Simulation summary

When rhombohedral BiAlO₃ (bismuth aluminum oxide) (R3m, no. 160) ((0001) biaxial strain, ε = +3%) is calculated with DFT (r2SCAN), the unit-cell parameter a is 5.530 Å, the unit-cell edge length c is 6.675 Å, the volumetric mass density is 8.000 g cm⁻³, the avg. NN distance rNN is 1.958 Å, the min. O–1NN distance is 1.888 Å and the ε⊥ (normal to the (0001) plane) is -0.624 %. Measurements on unstrained BiAlO3 (perovskite, R3c) find a density of 8.201 g/cm³ (from unit-cell volume).

We ran PET-OMAD-S (machine-learned potential) on HfTi3CN (Amm2) and found that its Voigt–Reuss–Hill shear modulus is 124.3 GPa, its Young's modulus (Voigt–Reuss–Hill average) is 304.1 GPa, its Poisson's ratio νH in the Hill approximation is 0.223, its longitudinal sound velocity vl (polycrystalline) is 6.914 km s⁻¹, its vt (polycrystal) is 4.126 km s⁻¹ and its θD from the mean sound velocity is 575.4 K.

We ran PET-OMat-S (machine-learned potential) on HgTe (F-43m) (at 2 GPa) and found that its atomic volume is 35.1 Å^3/atom. When HgTe (F-43m) at ambient pressure is measured, the volume is 33.85 Å³/atom (diffraction).

We ran LDA+U on cubic Nd-Ga compound NdGa₃ (Pm-3m, no. 221) and found that its atomic volume is 19.1 Å^3/atom.

When orthorhombic Mn-Co-Ni compound MnCoNi₂ (Pmmm, no. 47) ((001) biaxial strain, ε = -2.4%) is calculated with DFT (LDA) (remark: not the ground state; doubtful), the atomic volume is 9.7 Å^3/atom.

When trigonal Pb₃SSe₂ (P-3m1, no. 164) is calculated with DFT-PBE (remark: without LO-TO splitting), the highest Γ-point phonon frequency is 194 cm⁻¹.

We ran DFT-PBE on Hf5Al2C3 (R-3m) (-3.6% biaxial strain in the (0001) plane) and found that its atomic volume is 15.1 Å^3/atom.

We ran WC on a 2D sheet of BiGeSbTe₄ (biaxial strain ε∥ = +1%) (remark: doubtful) and found that its electron affinity χ is 4.42 eV.

We ran DFT-PBEsol on hexagonal Mn-Bi compound MnBi (P6₃/mmc, no. 194) (pressure: 1.5 GPa) and found that its dilatation ΔV/V is -2.231 %.

We ran DFT (r2SCAN) on a sheet of WS2 (+1% biaxial strain in its plane) and found that its computed lowest direct band-gap energy E_dir is 1.789 eV.

When monoclinic CdMgV₂O₇ (cadmium magnesium vanadium oxide) (C2, no. 5) is calculated with DFT-PBEsol (remark: doubtful), the harmonic average of the effective mass of holes over crystal directions is 2.311 m₀.

We ran DFT-PBEsol on a 2D sheet of InGaS₂ (indium gallium sulfide) and found that its average in-plane Young's modulus of the sheet is 67.56 N/m.